DFT results

Compound, Space group, System, experimental value, Method, Remark, Result
molybdenum tin selenide Mo₃SnSe₈, -, isolated sheet, -, PBE+D3(BJ), -, E_form -0.3 eV/atom
NaCl-type BaTe, -, -2.4% uniaxial strain along [001], -, DFT (PBE), -, energy difference ΔE with respect to the unstrained lattice 5.805 meV/atom; σ_uniaxial (tensile > 0) -1.821 GPa
C11b Cr2Al, I4/mmm, -, -, DFT (PBEsol), -, D(E) averaged from about 0.2 eV below to about 0.2 eV above EF 0.849 states/eV per atom; average Fermi velocity 2.719 10⁵ m/s
PbSiGe₂, "P4̄m2, #115", -, -, DFT (PBEsol), -, cell volume per atom 26 A^3/atom
ScVZn2, P4/mmm, on the lattice of ScVCu2, -, DFT (PBEsol), -, D(E) averaged from about 0.2 eV below to about 0.2 eV above EF 0.887 states/eV per atom; average Fermi velocity 1.635 10⁵ m/s
hexagonal La2O2S, P-3m1, -0.75% biaxial strain in the (0001) plane, -, PBE0, -, calculated band-gap energy 4.9 eV
ordered In₀.₅Ga₀.₅Sb, "P3m1, #156", -, -, DFT-LDA, -, wavenumber of the lowest-lying optical phonon at the Brillouin zone centre (negative if imaginary) 28.75 1/cm
Ag-Cu-Al compound AgCu₂Al, "Imm2, #44", -1.6% uniaxial strain along [001], -, DFT (PBE), -, D(E) averaged from about 0.4 eV below to about 0.4 eV above EF 0.286 states/eV per atom
B₂NP, "Cm, #8", +0.75% biaxial strain in the (001) plane, -, DFT (PBEsol), -, cell parameter a 10.80 angstrom; unit-cell parameter b 2.895 angstrom; cell parameter along the c axis 6.941 angstrom; theoretical density 3.181 g/cm3; mean nearest-neighbor separation 1.694 angstrom; minimum distance from B to its nearest neighbors 1.543 angstrom
CrSBr, Pmmn, -1.6% uniaxial strain along [001], "unstrained CrSBr (orthorhombic layered van der Waals, Pmmn): saturation moment per atom 0.9167 μB (single crystal, in a saturating field, magnetization)", rev-vdW-DF2, -, net magnetic moment μ 1.0 μB per atom
Nb-Cd compound NbCd, "Pmma, #51", +1% biaxial strain in the (001) plane, -, DFT (PBEsol), -, D(E) averaged from about 0.2 eV below to about 0.2 eV above EF 0.803 states/eV per atom; average Fermi velocity 3.706 10⁵ m/s; energy difference ΔE with respect to the unstrained lattice 2.525 meV/atom; mean biaxial stress (tension positive) 2.487 GPa
GaPt7, Fm-3m, -, -, DFT (PBEsol), -, theoretical density 20.04 g/cm3; mean nearest-neighbor separation 2.760 angstrom; cell parameter a 7.807 angstrom; ⟨d⟩ from the Ga site to its 12 NNs 2.760 angstrom
hafnium tin sulfide HfSnS₄, "Pc, #7", -, -, SevenNet-l3i5 (machine-learned potential), -, Voigt–Reuss–Hill shear modulus 25.24 GPa; Hill-averaged Young's modulus 66.00 GPa; Poisson's ratio from the Hill-averaged bulk and shear moduli 0.307; isotropic aggregate VP 4.009 km/s; shear sound speed (polycrystalline) 2.115 km/s; Debye temperature from elastic constants 255.7 K
CsCl-type RhY, -, -, -, DFT (PBEsol), doubtful, D(E) averaged from about 0.2 eV below to about 0.2 eV above EF 0.556 states/eV per atom; average Fermi velocity 4.817 10⁵ m/s
Ti4Pt3NiSi8, Pm, -2% uniaxial strain along [001], -, DFT (r2SCAN), -, D(E) averaged from about 0.4 eV below to about 0.4 eV above EF 0.522 states/eV per atom
Al₂InBP₄, "R3m, #160", -, -, DFT-LDA, -, theoretical density 3.323 g/cm3; mean nearest-neighbor separation 2.225 angstrom; cell parameter a 3.751 angstrom; cell parameter along the c axis 37.34 angstrom; avg. 1NN shell distance (P site) 2.289 angstrom
Na4FeO3, Cc, spins ferromagnetic, -, hybrid DFT (HSE06), -, net magnetic moment μ 0.5 μB per atom
WMo3S8, Pmm2, +3% biaxial strain in the (010) plane, -, rev-vdW-DF2, -, harmonic mean of the directional hole effective masses 0.646 mₑ; energy difference ΔE with respect to the unstrained lattice 25.67 meV/atom; mean biaxial stress (tension positive) 7.480 GPa
tantalum molybdenum telluride Ta₃MoTe₈, "P6̄m2, #187", -, -, optB88-vdW, doubtful, D(E) averaged from about 0.4 eV below to about 0.4 eV above EF 0.577 states/eV per atom
tantalum molybdenum sulfide TaMoS₄, -, isolated sheet, -, DFT (PBEsol), doubtful: it includes the strain energy of another functional's geometry, E_form -1.0 eV/atom
ordered ZnSe₀.₂₅Te₀.₇₅, "R3m, #160", +1.5% uniaxial strain along [0001], -, DFT (PBE), -, cell volume per atom 28 A^3/atom
hcp Cu, -, -2% biaxial strain in the (0001) plane, -, EAM (force field), -, energy difference ΔE with respect to the unstrained lattice 8.284 meV/atom; mean biaxial stress (tension positive) -5.891 GPa
Zn4SSe3, Pm, -, -, DFT (PBEsol), -, calculated band-gap energy 1.4 eV
delafossite CoPtO₂, -, +2% uniaxial strain along [0001], "unstrained CoPtO2 (delafossite 3R, R-3m): band gap 0 eV (metallic, no gap)", DFT (PBEsol), -, calculated band-gap energy 0.0 eV